Calculations on orthorhombic ordered PbZr<sub>0.5</sub>Ti<sub>0.5</sub>O<sub>3</sub> in Pmm2, No. 25 (under biaxial strain of +2% in the (010) plane) with RPBE yield a computed electronic band gap of 2.4 eV.
Calculations on monoclinic ordered FeGa<sub>1.5</sub>Al<sub>1.5</sub> in P2/m, No. 10 with LDA (remark: doubtful: the gap is so narrow that the bands may be inverted) yield a hole effective mass (harmonic mean over directions) of 1.047 m0.
Experiment gives ScAuGe (P63mc) a volume of 18.34 Å³/atom (diffraction). Calculations on ScAuGe in P4222 with PBEsol yield an average volume per atom of 21 Å³ per atom.
Experimentally, BaO (Fm-3m) has a band gap of 4.2 eV (single crystal). With WC, we obtain for rock-salt BaO in Fm-3m, No. 225 a computed electronic band gap of 1.9 eV.
With GFN1-xTB (tight binding), we obtain for tetragonal Si<sub>3</sub>GeSn<sub>2</sub> in I-4m2, No. 119 an average volume per atom of 26 Å³ per atom.
With MACE-MPA-0 (machine-learned potential), we obtain for trigonal ordered Cd<sub>2</sub>Ge<sub>0.5</sub>Si<sub>0.5</sub>O<sub>4</sub> in P3m1, No. 156 an enthalpy of formation of -1.7 eV per atom.
Calculations on cubic SnCs<sub>4</sub>S<sub>4</sub> in P-43m, No. 215 (uniaxially strained by +1.5% along [110]) with PBE yield a calculated density of 3.558 g/cm³, a nearest-neighbor distance averaged over all atoms of 2.930 Å, a d<sub>min</sub>(S–first shell) of 2.438 Å, a longest S bond length in the first coordination shell of 2.439 Å and a mean ε<sub>trans</sub> of -0.452 %.
Calculations on cubic perovskite HfCaO<sub>3</sub> in Pm-3m, No. 221 with HSE06@PBE yield a computed electronic band gap of 5.5 eV.
With PET-OMat-S (machine-learned potential), we obtain for monoclinic ordered Sc<sub>0.625</sub>Al<sub>0.375</sub>N in Pm, No. 6 (under biaxial strain of -2.4% in the (001) plane) an energy relative to the unstrained structure of 19.73 meV per atom and a half-trace of the in-plane stress tensor (compression negative) of -13.26 GPa.
Calculations on FeB-type TiSi with r²SCAN yield a density of states within about 0.2 eV of the Fermi energy of 0.276 states/eV per atom.
Measurements on Ga0.75Al0.25As (alloy, F-43m) find a band gap of 1.81 eV (film, 300 K, direct, reflectivity). Calculations on Ga3AlAs4 in Pm (+4.5% shear strain between [001] and [100]) with HSE06 yield a computed minimum direct band gap of 1.139 eV.
Measurements on Sr2YRuO6 (P21/c) find an ordered moment of 1.85 μB (powder, for Ru, 4.2 K, neutron diffraction). Calculations on Sr2YRuO6 in R-3 with PBEsol yield a maximum spin magnetic moment on a single atom of 1.765 μ_B.